Calculated properties

O3-type CrNaS2 (R-3m)
functional: DFT-PBE
largest on-site spin moment: 2.806 Bohr magnetons
measured: ordered moment 3 μB (O3-type layered, rhombohedral, for Cr, quoted experimental value)

tetragonal O3RuSr (P4/mbm)
functional: DFT (LDA)
remark: doubtful
electron spin polarization in an energy window around EF: -17.87 %

In2Te5 (I4/m)
functional: SCAN
calculated Eg^dir: 1.295 eV

HfGeSi2O8 (P3m1)
functional: MACE-MPA-0 (machine-learned potential)
average volume per atom: 21.2 A^3/atom

tetragonal HLiO (P4/nmm)
functional: PBE+D3(BJ)
static relative permittivity: 7.0

BiSbSe3 (Cc), +1% biaxial strain in the (100) plane
functional: WC
remark: doubtful: the gap is so narrow that the bands may be inverted
directional harmonic mean hole mass ⟨1/mh*⟩⁻¹: 0.565 m_e

rhombohedral AlInSe3 (R-3c)
functional: DFT-PBE
volumetric mass density: 5.334 g/cm³
average nearest-neighbour interatomic distance: 2.585 angstrom
cell length a: 6.797 angstrom
unit cell dimension c: 17.68 angstrom
mean distance between the selenium site and the 3 closest atoms: 2.586 angstrom

cubic KO3Ta (Pm-3m), -1.5% uniaxial deformation along [111]
functional: rVV10
E_strained − E_unstrained: 2.406 meV/atom
uniaxial stress (+ tensile, − compressive): -3.826 GPa

orthorhombic O6Si2Sn (C222)
functional: PET-MAD-S 1.6+D3(BJ) (machine-learned potential)
remark: without LO-TO splitting
highest optical phonon frequency at Γ: 1171 1/cm

hexagonal CdLi (P-6m2)
functional: DFT-PBEsol
average DOS within approximately ±0.2 eV of the Fermi level: 0.415 states/eV per atom
average Fermi velocity: 9.517 10⁵ m/s

trigonal ordered In0.75Ga0.25Se0.5S0.5 (P3m1), (0001)-plane biaxial strain: -1.5%
functional: PBE+D3(BJ)
perpendicular strain ε⊥ along the (0001) normal: 0.921 %

monoclinic Cd6S3Se2Te (Cm)
functional: DFT-PBEsol
E_f: -0.54 eV/atom